DFT results

tetragonal Ga3P2Sb (I-4m2, No. 119), on the lattice of Ga3As2Sb / PET-OMat-S (machine-learned potential) / VRH shear modulus G: 34.48 GPa / modulus of elasticity (Hill average): 80.63 GPa / elastic tensor component C11: 89.88 GPa / elastic tensor component C12: 8.50 GPa / elastic tensor component C13: 24.15 GPa / elastic tensor component C33: 72.19 GPa
tetragonal FeCoNi6 (P4/mmm, No. 123) / DFT (PBE) / N(E) within ~0.2 eV of EF: 1.248 states/eV per atom / spin polarization around the Fermi energy: -75.16 % / maximum atom-resolved spin moment: 2.789 Bohr magnetons
β-manganese monoboride / DFT-LDA / formation energy from the elements: -0.6 eV atom⁻¹ [experimental value: formation enthalpy = -75.3 kJ/mol (298 K)]
Gd2Rh5CoB2 (P4/mbm) / PBE+U / net magnetic moment μ: 1.2 μB/atom
rhombohedral ordered In0.5Ga0.5Bi (R-3m, No. 166) / PET-MAD-S 1.6 (machine-learned potential) / bulk modulus: 45 GPa
wurtzite AlAs (P63mc) / PBE+D3(BJ) / V/N: 23 Å³/atom [experimental value: AlAs (F-43m): volume = 22.67 Å³/atom (diffraction)]
WTe2 (tungsten(IV) telluride), two-dimensional (2D) nanosheet, -0.5% biaxial strain in its plane / HSEsol (remark: doubtful: the step to a band edge, which was taken from another method's bands, may not hold here) / ionization energy: 5.1 eV
Ga2AlN3 (P3m1), +2% biaxial strain in the (11-20) plane / HSE06@PBE / computed band gap: 3.4 eV [experimental value: Ga2AlN3 (alloy, P63mc): band gap = 4.09 eV (film, photoluminescence peak)]
TiAl (P-6m2), -2% biaxial strain in the (0001) plane / DFT-LDA / computed band gap: 0.0 eV [experimental value: unstrained TiAl (P4/mmm): band gap = 0 eV (metallic, no gap)]
GaAl2As3 (I-4m2) / DFT (PBEsol) / VRH shear modulus G: 40.53 GPa / modulus of elasticity (Hill average): 102.2 GPa
tetragonal RbLiS (P4/nmm, No. 129) / DFT (PBEsol) / V/N: 23 Å³/atom [experimental value: volume = 23.67 Å³/atom (diffraction)]
hexagonal VRuSi (P-62m, No. 189) / PET-OMat-S (machine-learned potential) / V/N: 14 Å³/atom
trigonal GeBi2Sb2Te7 (P-3m1, No. 164) / rVV10 / elastic tensor component C33: 46.79 GPa / elastic tensor component C44: 28.48 GPa
hexagonal Sr2Ag2AsPb (P-6m2, No. 187) / DFT (r2SCAN) / N(E) within ~0.2 eV of EF: 0.383 states/eV per atom
CdPbO2, sheet / MS2 / electron effective mass: 0.67 m0
CuInCr4S8 (F-43m) / DFT (PBE) / net magnetic moment μ: 0.9 μB/atom
tetragonal WO2 (tungsten(IV) oxide) (P42/mnm, No. 136), on the lattice of ZrO2 / DFT (PBEsol) / avg. NN distance rNN: 2.041 Å / mean W-site bond distance (CN = 6): 2.105 Å
orthorhombic In2GaNAs2 (Imm2, No. 44), +2.4% biaxial strain in the (010) plane / DFT (PBE) / N(E) within ~0.2 eV of EF: 0.104 states/eV per atom / total energy per atom referenced to zero strain: 9.100 meV/atom / mean biaxial stress (tension positive): 2.705 GPa
tetragonal Li2MnCoAs2 (P-4m2, No. 115), -1.2% biaxial strain in the (001) plane / MACE-MPA-0 (machine-learned potential) / total energy per atom referenced to zero strain: 1.903 meV/atom / mean biaxial stress (tension positive): -1.750 GPa
orthorhombic Er5Fe2B7 (Cmmm, No. 65) / DFT (PBE) / V/N: 15 Å³/atom
monoclinic Cd4ZnHgTe6 (Pm, No. 6), +0.75% uniaxial strain along [010] / Stillinger-Weber (force field) / total energy per atom referenced to zero strain: 0.311 meV/atom / longitudinal stress in uniaxial tension (+) or compression (−): 0.414 GPa
AgInCl4 (C2/m), +0.75% biaxial strain in the (100) plane / PET-OMAD-S+D3(BJ) (machine-learned potential) (remark: without LO-TO splitting) / highest Γ-point phonon frequency: 293 cm⁻¹
orthorhombic GeSiCSn (Pmm2, No. 25) / SevenNet-0 (machine-learned potential) (remark: doubtful: it relaxed to a cell whose proportions differ from the given one's by over 8%) / V/N: 18 Å³/atom
Os4GeSi3 (R3) / PET-OMat-S (machine-learned potential) / elastic tensor component C44: 60.96 GPa
cubic Laves phase ZrMo2, +1.6% biaxial strain in the (001) plane / EAM (force field) / V/N: 18 Å³/atom [experimental value: unstrained ZrMo2 (Fd-3m): volume = 17.92 Å³/atom (diffraction)]
alpha-LiAlO2 (R-3m), -0.5% uniaxial strain along [0001] / PET-OMat-S (machine-learned potential) / total energy per atom referenced to zero strain: 0.159 meV/atom / longitudinal stress in uniaxial tension (+) or compression (−): -1.212 GPa
tetragonal Li2BiVO6 (P4/m, No. 83), at 6 GPa / r2SCAN+rVV10 / computed band gap: 0.0 eV
RuCrCl6, two-dimensional (2D) nanosheet / DFT (r2SCAN) / work function Φ: 6.1 eV
AgAlPt3O8 (R3m), -2% biaxial strain in the (0001) plane / MACE-MPA-0+D3(BJ) (machine-learned potential) / total energy per atom referenced to zero strain: 8.208 meV/atom / mean biaxial stress (tension positive): -5.630 GPa
Al2PAs (R3m), +3% uniaxial strain along [0001], other dimensions held / DFT-LDA / computed minimum direct band gap: 2.080 eV
ordered W0.5Mo0.5S2, two-dimensional (2D) nanosheet, -2% biaxial strain in its plane / DFT-LDA / ionization energy: 6.0 eV
trigonal Ga4TeSe2S (P3m1, No. 156) / rSCAN / computed minimum direct band gap: 0.973 eV